First-principles data

We ran r²SCAN on Co2Ga2IrMn2Pt (space group P-4m2) and found that its lattice constant a is 4.206 Å and its lattice constant c is 5.931 Å. When Br2CsORb3 (space group Immm) is calculated with MACE-MPA-0 (machine-learned potential), the shear modulus (Hill average) is 6.77 GPa, the Young's modulus (Hill average) is 17.40 GPa, the highest zone-centre vibration of the computed cell is 250.2 cm⁻¹, the Poisson's ratio (Hill average) is 0.284, the longitudinal speed of sound in a polycrystal is 2.574 km/s and the transverse speed of sound in a polycrystal is 1.413 km/s. When the (010) surface of Al2AsSb (space group Pmc21) (21.7 Å film) is calculated with HLE16, the ionization potential is 6.02 eV. When arsenic on the nitrogen site in BN2Ti4 (space group Cmcm) (substitution level 1/12) is calculated with HSE06, the density of states within about 0.4 eV of the Fermi level is 0.307 states/eV per atom. When the (100) surface of RbAg2Cl3 (space group Immm) (8.5 Å film) is calculated with LDA, the ionization potential is 5.60 eV. We ran PBEsol on a (110)-oriented film of YZn2Zr (film thickness ~7 Å, plane indexed on the ordered lattice, Dy replacing the outermost Y atoms) and found that its net moment is 0.78 μB per atom. We ran LDA on a neutral aluminum-site vacancy (site 1 of 3) in Al6As5P (space group C2) (48-atom simulation cell) (remark: doubtful: the moment doesn't fit the electron count, so bands are partly filled on this k-mesh) and found that its computed widest gap near the Fermi level is 1.083 eV and its computed gap between filled and empty levels is 0.000 eV. When Zn7S2Se5 (space group Cm) is calculated with r²SCAN-L, the computed widest gap near the Fermi level is 1.654 eV and the computed gap between filled and empty levels is 1.654 eV. We ran r²SCAN+D3(BJ)+SOC on La2Au2Al (space group P4/mbm) and found that its density of states within about 0.2 eV of the Fermi level is 0.629 states/eV per atom. When a (110)-oriented surface of strontium carbonate (SrCO3) (space group Ama2) (10.7 Å slab) is calculated with HSE06, the surface energy is 0.32 J/m². When cobalt on the iron site in iron(III) fluoride (FeF3) (space group I41/amd) (substitution level 1/8) is calculated with GAM (remark: doubtful: the run may have ended in a false, metastable or unconverged electronic or spin state), the net spin moment of the cell is 5 μB. When SrTe4Y2 (space group Cmcm) is calculated with HSE12, the computed smallest direct gap is 1.847 eV. We ran PBEsol on selenium on the nitrogen site (site 1 of 4) in Hf3N2O3 (space group Cm) (substitution level 1/8) (remark: doubtful: two programs disagree under PBEsol) and found that its substitution energy is 3.43 eV. When Ge3NiPt2Ti3 (space group P3m1) is calculated with rev-vdW-DF2, the computed widest gap near the Fermi level is 0.810 eV and the computed gap between filled and empty levels is 0.810 eV. When Co substituting for Mg in MgAl2O4 spinel (space group Fd-3m) (1 in 8) is calculated with PBEsol, the net spin moment of the cell is 3 μB and the largest spin moment on one atom is 2.399 μB. We ran WC on gold on the nickel site (6-fold site) in AlHfNi (space group P-62m) (substitution level 1/9) (remark: doubtful: it includes the strain energy of another functional's geometry) and found that its substitution energy is 0.70 eV. We ran HSE06 on a neutral B vacancy in Zr3InB (space group Pm-3m) (35-atom cell, from the pure elements) (remark: doubtful: it includes the strain energy of another functional's geometry) and found that its defect formation energy is 2.17 eV. We ran MS-PBEl on a neutral magnesium-site vacancy in F6MgMnRb2 (space group Fm-3m) (40-atom simulation cell) and found that its net spin moment of the cell is 18 μB and its largest spin moment on one atom is 4.633 μB. We ran vdW-DF-cx on an AgCo2Cu(11-20) slab (space group R3m) (7.8 Å slab) and found that its density of states within about 0.2 eV of the Fermi level is 0.805 states/eV per atom, its spin polarisation near the Fermi level is -54.27 % and its largest spin moment on one atom is 1.841 μB. When a FePt2(001) slab (space group I4/mmm) (11.3 Å slab) is calculated with PBEsol, the mean distance to the nearest neighbour is 2.602 Å, the distance between the film's outermost nuclei is 9.140 Å and the shortest distance between two atoms is 2.584 Å. We ran HISS on Ba3O7Ta2 (space group I4/mmm) and found that its density of states within about 0.4 eV of the Fermi level is 0.219 states/eV per atom. When ordered Rb0.5K2.5P (space group P3m1) is calculated with vdW-DF-cx (remark: doubtful: it includes the strain energy of another functional's geometry), the energy of formation is -0.35 eV per atom. When a neutral Ag-on-Rh antisite in YRhAuAg (space group Pmmm) (32-atom cell) is calculated with HSE06, the density of states within about 0.4 eV of the Fermi level is 0.346 states/eV per atom. When an Ir4NiRu4(001) slab (space group I4/mmm) (3.8 Å slab) is calculated with HSE06 (remark: doubtful: it includes the strain energy of another functional's geometry), the surface energy is 3.21 J/m². We ran HSE06 on Bi substituting for Ge in Cu2GeTe3 (space group Cc) (1 in 6) and found that its density of states within about 0.4 eV of the Fermi level is 0.182 states/eV per atom. When a neutral O interstitial in Ti4Co7Ge6 (space group Im-3m) (34-atom cell) is calculated with LDA (remark: doubtful: the average over energy may be far from the value at the Fermi level itself, and can even change the other way), the density of states within about 0.4 eV of the Fermi level is 0.757 states/eV per atom. When a neutral Mn vacancy in ScMnPt2 (space group P4/mmm) (32-atom cell, from the pure elements) is calculated with PBEsol, the defect formation energy is 0.95 eV. When tin on the cobalt site (site 1 of 2) in α-dicobalt silicide (substitution level 1/16) is calculated with HSE06, the density of states within about 0.4 eV of the Fermi level is 0.198 states/eV per atom, the spin polarisation near the Fermi level is 15.92 %, the net spin moment of the cell is 15.26 μB and the largest spin moment on one atom is 1.890 μB. We ran r²SCAN on a neutral silicon-site vacancy (site 2 of 3) in C6NbSi3Ti2 (space group P3m1) (supercell size: 48 atoms, reference: pure elements) and found that its defect formation energy is 4.44 eV. When the (001) surface of Pd8Zn2As (space group Immm) (13.2 Å film) is calculated with PBEsol, the work function is 5.05 eV. We ran r²SCAN on NiPd2Te6 (space group P-31m) and found that its computed band gap is 0.00 eV. When famatinite-type In0.25Ga0.75N is calculated with TASK, the computed widest gap near the Fermi level is 1.936 eV and the computed gap between filled and empty levels is 1.936 eV. In experiments on In0.25Ga0.75N (alloy, wurtzite, P63mc), the band gap is 2.71 eV (film, spectroscopic ellipsometry).